Simulation summary

NbW₂Mo (Fm3̄m, No. 225); DFT-HSE06; density of states within about 0.2 eV of the Fermi level: 0.335 states/eV per atom; mean Fermi velocity: 9.468 10⁵ m/s
CsO2Cl (Cmcm); r²SCAN+D4; static dielectric constant: 5.6
AuGeAs (C2, No. 5); DFT-HSE06; volume: 21.8 Å³/atom
Cs₂AgBr (P4/mmm, No. 123); rVV10 (remark: doubtful: it includes the strain energy of another functional's geometry); formation energy: -1.04 eV/atom
PtSe₂I₆ (P1̄, No. 2); PET-OMat-S+D3(BJ) (machine-learned potential); formation energy: -0.35 eV/atom
AlB₂N₃ (P4̄m2, No. 115), at 3 GPa; DFT-PBEsol; volume: 7.2 Å³/atom
L12-ordered CoPt₃, +1.2% shear strain between [110] and [001]; DFT-HSE06; density of states within about 0.2 eV of the Fermi level: 0.496 states/eV per atom; spin polarisation near the Fermi level: 1.12 %; largest spin moment on one atom: 2.481 μB; energy relative to the unstrained cell: 0.758 meV/atom; shear stress: 1.395 GPa [lab value: unstrained CoPt3 (Cu3Au type, Pm-3m): ordered moment = 1.64 μB (for Co, atomically ordered)]
Mn₂B (I4/mcm, No. 140); DFT-PBEsol; volume: 8.5 Å³/atom [lab value: volume = 9.29 Å³/atom (diffraction)]
Mg₂Cu₃Si (R3̄m, No. 166); DFT-PBEsol; density of states within about 0.2 eV of the Fermi level: 0.242 states/eV per atom
TaNb₂Si₃C₆ (P3m1, No. 156); DFT-r2SCAN; resistivity from phonons at 300 K (in the basal plane): 82.83 μΩ cm; resistivity from phonons at 300 K (along c): 433.7 μΩ cm; electron-phonon coupling constant λ: 0.660; electrons' mean free path at 300 K: 2.634 nm
HfMoGa (Imma); PET-MAD-S 1.6 (machine-learned potential) (remark: without LO-TO splitting); highest zone-center phonon: 314 cm-1
Si₃Al₅ (Cmmm, No. 65); DFT-HSE06 (remark: doubtful); density of states within about 0.2 eV of the Fermi level: 0.312 states/eV per atom
NbS₂ (R3̄m, No. 166), at 1 GPa; r²SCAN+D3(BJ); volume: 19.3 Å³/atom
Nb₂AlSiGe (Imm2, No. 44); DFT-PBEsol; bulk modulus: 160 GPa
LaAg₅F₈ (I4̄m2, No. 119); PET-MAD-S 1.6 (machine-learned potential); shear modulus (Hill average): 7.66 GPa; Young's modulus (Hill average): 22.17 GPa; elastic constant C11: 79.38 GPa; elastic constant C12: 54.12 GPa; elastic constant C13: 64.89 GPa; elastic constant C33: 118.2 GPa
Cd5SSe3Te (R3m); PET-MAD-S 1.6 (machine-learned potential); formation energy: -0.72 eV/atom
Fe₇Al₂ (P3̄m1, No. 164), +3.6% biaxial strain in the (0001) plane, other dimensions held; DFT-PBEsol; magnetic moment: 1.70 μB/atom
NiAgPb₄ (P4/mmm, No. 123); AM05; calculated band gap: 0.00 eV
Rb₅AuO₂Te (P4/mmm, No. 123); DFT-PBEsol; lowest optical phonon at the zone centre (negative if imaginary): 44.40 cm⁻¹; mean electronic relative permittivity: 3.483; mean lattice thermal conductivity at 300 K: 0.830 W/(m K); lattice thermal conductivity across the c axis at 300 K: 0.803 W/(m K); lattice thermal conductivity along the c axis at 300 K: 0.885 W/(m K); mean lattice thermal conductivity at 300 K with a single isotope of each element: 0.833 W/(m K)
Sc₃Ga₂N₅ (C2/m, No. 12); DFT-PBEsol; bulk modulus: 214 GPa
BaBi₂Al₂O₇ (R32, No. 155), +1.5% biaxial strain in the (0001) plane; DFT-HSE06; calculated smallest direct gap: 4.784 eV; energy relative to the unstrained cell: 3.558 meV/atom; mean in-plane stress, positive in tension: 2.106 GPa
V₂CAsP (P2/m, No. 10); HSE06+D3(BJ); calculated band gap: 0.00 eV
MnHfF₆ (R3̄, No. 148), on the lattice of MnTiF6; WC; largest spin moment on one atom: 4.439 μB
Ti₂S₃ (R3̄m, No. 166); TM (remark: doubtful: it includes the strain energy of another functional's geometry); formation energy: -1.42 eV/atom